Computed values

When CsGeI2Br [P4/mmm, No. 123] is calculated with PBEsol, the formation energy is -1.08 eV/atom.
We ran PBE on YInSiGeO7 [P1, No. 1] and found that its density is 4.707 g/cm³, its mean distance to the nearest neighbour is 1.788 Å, its lattice constant a is 4.863 Å, its lattice constant b is 5.618 Å, its lattice constant c is 5.690 Å and its mean distance from the Y site to its 6 nearest neighbours is 2.292 Å.
We ran r2SCAN on AuZr2 [I4/mmm, No. 139] (at the lattice parameters of CuZr2) (remark: doubtful) and found that its density of states within about 0.2 eV of the Fermi level is 0.420 states/eV per atom.
When GaSbSeTe2 [Imm2, No. 44] is calculated with PBE, the volume is 28.0 Å³/atom.
When Cu2ZnSnO4 [P-3m1, No. 164] is calculated with PBEsol (remark: doubtful), the density of states within about 0.2 eV of the Fermi level is 0.455 states/eV per atom.
We ran vdW-DF-C09 on BaSrZrTiO6 [Pmm2] (+1.5% uniaxial strain along [001], other dimensions held) and found that its mean electron effective mass is 0.60 m_e.
When TiO2 [P6_222, No. 180] is calculated with GW (G₀W₀@PBE), the calculated smallest direct gap is 5.562 eV. As measured, TiO2 (anatase, I41/amd) has a smallest direct gap of 3.98 eV (experiment quoted from earlier work).
We ran PBEsol on BiVO4 [P4/nbm] (-2% biaxial strain in the (001) plane) and found that its volume is 12.2 Å³/atom. Measurements on unstrained BiVO4 (Pbcn) find a volume of 13.51 Å³/atom (diffraction).